Simulation summary

Within B3LYP, LiAcFeH$_{6}$ in P3m1 (uniaxial strain ε = -1% along [0001]) is found to have a calculated lowest direct band-gap energy E$_{dir}$ of 3.123 eV.
Within SCC-DFTB+LJ (tight binding), C$_{8}$H$_{6}$S$_{2}$ in P2$_{1}$/c is found to have a calculated lowest direct band-gap energy E$_{dir}$ of 2.627 eV.
ordered Hf$_{0.75}$Zr$_{0.25}$O$_{2}$ in I-42m (biaxially strained by +2% in the (001) plane, cell otherwise fixed) was studied in GGA-PBEsol, where its calculated lowest direct band-gap energy E$_{dir}$ equals 4.157 eV.
Within evGW0@r2SCAN, CdH$_{12}$TeO$_{9}$ in R3 (cell parameters taken from MgH$_{12}$TeO$_{9}$) is found to have a calculated lowest direct band-gap energy E$_{dir}$ of 6.910 eV.
Cs4CdZnSn2 in C2/m was studied in HSE, where its calculated lowest direct band-gap energy E$_{dir}$ equals 0.814 eV.
Within r²SCAN, SrPtO$_{3}$ in P6$_{3}$22 (cell parameters taken from CaPtO$_{3}$) is found to have a calculated lowest direct band-gap energy E$_{dir}$ of 2.786 eV.
Within DFT-LDA, InAl$_{2}$P$_{3}$ in C2/m (P = 1.5 GPa) is found to have a calculated lowest direct band-gap energy E$_{dir}$ of 0.587 eV.
Zn6S3Se2Te in R3m was studied in r²SCAN, where its calculated lowest direct band-gap energy E$_{dir}$ equals 0.775 eV.
SrZrSe3 in Pnma (+1% uniaxial strain along [001]) was studied in GLLB-SC, where its calculated lowest direct band-gap energy E$_{dir}$ equals 0.948 eV.
Within CAM-B3LYP, Cd4Hg2SeSTe4 in C222 (+1% biaxial strain in the (001) plane) is found to have a calculated lowest direct band-gap energy E$_{dir}$ of 3.089 eV.
Within r2SCANh, CdAlBSnO$_{6}$ in R3 is found to have a calculated lowest direct band-gap energy E$_{dir}$ of 3.624 eV.
Within HSE, tetragonal β-bismuth oxide (uniaxial strain ε = +1% along [110]) is found to have a calculated lowest direct band-gap energy E$_{dir}$ of 2.831 eV, a total energy per atom referenced to zero strain of 0.247 meV/atom and a longitudinal stress in uniaxial tension (+) or compression (−) of 0.704 GPa. When unstrained Bi2O3 (β, tetragonal, P-421c) is measured, the band gap is 2.58 eV.
HfTi4S10 in P-3m1 was studied in MS-PBEl, where its calculated lowest direct band-gap energy E$_{dir}$ equals 0.733 eV.
TlNa$_{4}$Cl$_{5}$ in Immm was studied in r2SCAN+rVV10, where its calculated lowest direct band-gap energy E$_{dir}$ equals 3.516 eV.
Within optB88-vdW, LaBiO$_{4}$ in C2/c (uniaxial strain ε = +1% along [010]) is found to have a calculated lowest direct band-gap energy E$_{dir}$ of 1.204 eV.
CsNa2TaSe3O in Cm was studied in GW (G0W0 from HSE06), where its calculated lowest direct band-gap energy E$_{dir}$ equals 4.641 eV.
Within SG4, CsLiZrF$_{6}$ in P312 (biaxially strained by +3% in the (0001) plane, cell otherwise fixed) is found to have a calculated lowest direct band-gap energy E$_{dir}$ of 7.024 eV.
Within EV93, roquesite (copper indium sulfide) (P = 6 GPa) is found to have a calculated lowest direct band-gap energy E$_{dir}$ of 0.772 eV. When CuInS2 (I-42d) at ambient pressure is measured, the band gap is 1.56 eV (powder, optical transmission).
InAlSe$_{3}$ in Cmc2$_{1}$ (biaxially strained by +3% in the (010) plane, cell otherwise fixed) was studied in DD-RSH-CAM, where its calculated lowest direct band-gap energy E$_{dir}$ equals 2.245 eV.
Rb$_{5}$AgO$_{2}$S in P4/mmm was studied in HSE, where its calculated lowest direct band-gap energy E$_{dir}$ equals 2.568 eV.
Within DD-r2SCANH, 4H-SnS2 in P63mc is found to have a calculated lowest direct band-gap energy E$_{dir}$ of 2.805 eV and a median photon energy of the optical transitions of 6.886 eV. Experiment gives SnS2 (CdI2 type (C6), P-3m1) a smallest direct gap of 2.88 eV (direct transition, optical absorption).
Within CAM-B3LYP, Rb₃KZn₂Pb₂ in Pm ((001)-plane biaxial strain: -2.25%, cell clamped out of plane) is found to have a calculated lowest direct band-gap energy E$_{dir}$ of 3.079 eV.
Within GFN1-xTB (tight binding), W$_{3}$S$_{5}$Se in P3m1 (remark: doubtful: it relaxed to a cell whose proportions differ from the given one's by over 8%) is found to have a calculated lowest direct band-gap energy E$_{dir}$ of 1.583 eV.
Within HSE, Li$_{4}$Ba$_{2}$SrCaBi$_{4}$ in C2/m is found to have a calculated lowest direct band-gap energy E$_{dir}$ of 1.110 eV.
A sheet of CdBr2 (+2% uniaxial strain in its plane, at right angles to a shortest lattice vector) was studied in DFT-LDA, where its calculated lowest direct band-gap energy E$_{dir}$ equals 3.259 eV.
zinc aluminate in P-42m was studied in QSGW, where its calculated lowest direct band-gap energy E$_{dir}$ equals 7.331 eV.
C$_{4}$H$_{5}$N$_{3}$O$_{5}$ in P-1 (P = 2 GPa) was studied in HISS, where its calculated lowest direct band-gap energy E$_{dir}$ equals 3.959 eV.
Within GGA-PBEsol, InAs$_{2}$Al$_{2}$P$_{5}$ in C222$_{1}$ is found to have a calculated lowest direct band-gap energy E$_{dir}$ of 0.485 eV.
K$_{2}$LiAgPbO$_{4}$ in Cm was studied in MS2, where its calculated lowest direct band-gap energy E$_{dir}$ equals 0.470 eV.
Within r2SCAN+D3(BJ), RuO4 in C2/c (at 1 GPa) is found to have a calculated lowest direct band-gap energy E$_{dir}$ of 2.599 eV.
Sr$_{2}$Sn$_{3}$O$_{8}$ in C2/m was studied in HSE, where its calculated lowest direct band-gap energy E$_{dir}$ equals 4.505 eV.
Ca$_{3}$GeO in Imma was studied in r2SCAN50, where its calculated lowest direct band-gap energy E$_{dir}$ equals 2.428 eV. Experiment gives it an optical gap of 0.8 eV (from a Tauc plot for a direct gap, at room temperature, by diffuse reflectance, on a pressed powder).